DFT results

When Mg3ZnS4 (magnesium zinc sulfide) (Pm-3m) (-1.5% (001) biaxial strain) is calculated with PET-OMAD-S+D3(BJ) (machine-learned potential), the volume per atom is 16.0 Å³/atom.
We ran LDA on Ga5Al2P2As5 (R3m) and found that its volume per atom is 21.5 Å³/atom.
When Mg2GeSiO6 (R3) is calculated with SevenNet-0+D3(BJ) (machine-learned potential), the volume per atom is 9.4 Å³/atom.
When HfMo5CN5 (P3m1) is calculated with PET-MAD-S 1.6 (machine-learned potential), the volume per atom is 10.4 Å³/atom.
We ran r2SCAN on LaY4N5 (lanthanum yttrium nitride) (R-3m) and found that its volume per atom is 15.4 Å³/atom.
When B2 TaRu is calculated with PBEsol, the volume per atom is 15.5 Å³/atom. Measurements on it find a volume of 16.19 Å³/atom (diffraction).
When TaSi4C5 (R3m) is calculated with GFN1-xTB (tight binding), the volume per atom is 11.8 Å³/atom.
When InAlPAs (R3m) is calculated with PET-MAD-S 1.6+D3(BJ) (machine-learned potential), the volume per atom is 23.9 Å³/atom.
We ran PBEsol on rock-salt hafnium carbide (Fm-3m) (+0.5% (001) biaxial strain) and found that its volume per atom is 12.3 Å³/atom.
When intermetallic AgIn2Sn2 (I4mm) is calculated with PBE+D3(BJ), the volume per atom is 24.6 Å³/atom.
We ran rev-vdW-DF2 on GeSiC2 (P-6m2) (under 8 GPa) and found that its volume per atom is 12.8 Å³/atom.
When Ta2S5 (Pbam) (at 3 GPa) is calculated with LDA, the volume per atom is 22.1 Å³/atom.
When intermetallic Cu2AuBi (F-43m) is calculated with PET-MAD-S 1.6 (machine-learned potential), the volume per atom is 17.9 Å³/atom.
When Cd6S5Se (P3m1) is calculated with MACE-MPA-0 (machine-learned potential), the volume per atom is 26.9 Å³/atom.
We ran vdW-DF2 on HfSSe (P3m1) and found that its volume per atom is 26.1 Å³/atom.
We ran MACE-MPA-0 (machine-learned potential) on intermetallic Ni2CuSn (F-43m) (under 6 GPa) and found that its volume per atom is 12.9 Å³/atom. In experiments on Ni2CuSn (Fm-3m) at ambient pressure, the volume is 13.05 Å³/atom (diffraction).
When Cd2AsBr (R3m) is calculated with LDA, the volume per atom is 29.1 Å³/atom.
We ran PET-MAD-S 1.6 (machine-learned potential) on TiSi2O6 (C2) (-1.5% biaxial strain in the (001) plane) and found that its volume per atom is 14.0 Å³/atom.
When PdPt3Ni4Si8 (Pm) is calculated with PBE, the volume per atom is 13.9 Å³/atom.
When ZrTi3O8 (zirconium titanium oxide) (Cm) is calculated with PBEsol, the volume per atom is 12.1 Å³/atom.
We ran r2SCAN on Sr2MgWO6 (strontium magnesium tungstate) (Fm-3m) (+2.4% (001) biaxial strain) and found that its volume per atom is 12.8 Å³/atom.
We ran r2SCAN on SnZnS2 (tin zinc sulfide) (P-4m2) and found that its volume per atom is 25.6 Å³/atom.
We ran CHGNet 0.3.0 (machine-learned potential) on intermetallic MnFePtCo (P4mm) and found that its volume per atom is 13.1 Å³/atom.
We ran SevenNet-l3i5 (machine-learned potential) on VO2 (I41/amd) and found that its volume per atom is 11.5 Å³/atom. In the lab, VO2 (P21/c) shows a volume of 9.84 Å³/atom (diffraction).